First-principles data

crystal  symmetry  system  theory  computed largest energy gap near the Fermi level [eV]  computed gap between the highest occupied and lowest unoccupied levels [eV]  experiment
InTe  P-6m2  -  HSE06@PBE  0.711  0.711  InTe (I4/mcm): band gap = 0.22 eV (polycrystal, optical absorption)
Sn2Ge5Si5  P3m1  neutral Si on the Ge site (SiGe) (site 2 of 5), 36-atom cell  HSE06  0.237  0.237  -